formula  space group  expt.  method  remark  formation enthalpy [eV per atom]
Ti₄SiC₃  P6₃/mmc  -  PET-OMAD-S (machine-learned potential)  -  -0.9
LaSb2  Cmmm  LaSb2 (Cmce): formation enthalpy -276 kJ/mol, or -0.954 eV/atom (300 K, direct-reaction isoperibol calorimetry)  DFT-r2SCAN  doubtful: it includes the strain energy of another functional's geometry  -1.0
InSeBr  P3m1  -  SCAN  doubtful: it includes the strain energy of another functional's geometry  -0.8
In₂B₂P₃Sb  R3m  -  DFT-r2SCAN  -  0.0
SnPt₂S₃Se₃  P3m1  -  rev-vdW-DF2  -  -0.4
zeta-Ti₄N₃  -  -  RPA@r2SCAN  -  -1.6
Ir₃Si₄  R-3m  -  vdW-DF-cx  doubtful: it includes the strain energy of another functional's geometry  -0.5
AgAl₂S₄  P-42m  -  AM05  -  -0.6
LaScO₃  R-3c  -  DFT-PBEsol  -  -3.6
Ca₂VInAl₂S₈  P-42m  -  DFT-r2SCAN  -  -1.5
Ce₂HfO₆  P-3m1  -  optB86b-vdW  doubtful: it includes the strain energy of another functional's geometry  -3.7
Ti4Au  Fmmm  -  DFT-PBEsol  doubtful: it relaxed to a cell whose proportions differ from the given one's by over 8%  -0.2
Ru₃Pt  Imm2  -  DFT-r2SCAN  -  0.1
NaSeO₄  P-1  -  WC  doubtful: it includes the strain energy of another functional's geometry  -0.9
Ba4Sb2S  I4/mmm  -  r2SCAN+SOC  -  -1.5
Pt₂PdSi₂  P4/mbm  -  DFT-HSE06  doubtful: it includes the strain energy of another functional's geometry  -0.7
Zr₃Cr₂Cu  Cmmm  -  DFT-r2SCAN  -  0.1
NiTlSe  C2/m  -  PET-OMat-S (machine-learned potential)  -  -0.2
TiSn₂S₆  P-31m  -  DFT-HSE06  doubtful: it includes the strain energy of another functional's geometry  -0.7
In₂B₂As₃P  Fmm2  -  PET-OMat-S (machine-learned potential)  -  0.2
NbPt6Ga  P4/mmm  -  PET-OMat-S (machine-learned potential)  -  -0.6
NbCo2Al5  I4/mmm  -  N12  -  -0.5
SnGe4C  Cm  -  DFT (LDA)  doubtful: it includes the strain energy of another functional's geometry  0.4
Ti2AlC  R3m  -  DFT-HSE06  doubtful: it includes the strain energy of another functional's geometry  -0.8
BeHgCuTe3  Imm2  -  DFT-PBEsol  -  -0.1
PdAuSn  R3m  -  PET-OMat-S (machine-learned potential)  -  -0.2
Na₅CuAs₂  R-3m  -  DFT-PBEsol  -  -0.3
FePt6Ag  P4/mmm  -  DFT-PBEsol  -  -0.1
AsSb  P2₁/m  -  r2SCAN+rVV10  -  0.1
Ca₂Ge₃O₈  C2/m  -  SevenNet-l3i5 (machine-learned potential)  -  -2.2
Au₂SiTe₃  Cm  -  WC  doubtful: it includes the strain energy of another functional's geometry  0.2
PbAs  P6₃/mmc  -  rev-vdW-DF2  -  0.1